At the r²SCANh level, TlTaO4 (space group P2/c) shows a volume per atom of 12.7 Å³/atom.
At the r²SCAN level, KYGeS4 (space group P2_1) shows a volume per atom of 25.6 Å³/atom.
At the HSE06+D3 level, chalcopyrite cadmium tin phosphide shows a volume per atom of 24.5 Å³/atom.
According to r²SCAN+rVV10, CuGePS (space group Pca2_1) has a volume per atom of 18.5 Å³/atom.
At the r²SCAN level, LiSrIn4 (space group Immm) shows a volume per atom of 27.2 Å³/atom.
According to r²SCAN+U, NaNi2H3S2O10 (space group C2/m) has a volume per atom of 9.8 Å³/atom.
According to r²SCAN+rVV10, ZrMnSi (space group Pnma) has a volume per atom of 16.1 Å³/atom.
At the r²SCAN level, Sc2WO6 (space group P42/mnm) shows a volume per atom of 11.7 Å³/atom.
According to r²SCAN, Mn5C2 (space group C2/c) has a volume per atom of 10.3 Å³/atom. When it is measured, the volume is 9.66 Å³/atom (298 K, diffraction).
At the r²SCAN+U level, double perovskite La2FeCrO6 (space group P2_1/c) shows a volume per atom of 12.0 Å³/atom.
At the r²SCAN level, Th3CoPd2 (space group P2_1/m) shows a volume per atom of 23.4 Å³/atom.
At the r²SCANh level, KBa4Bi3O (space group I4/mcm) shows a volume per atom of 38.3 Å³/atom. In the lab, KBa4Bi3O (I4/mcm) shows a volume of 37.22 Å³/atom (293 K, diffraction).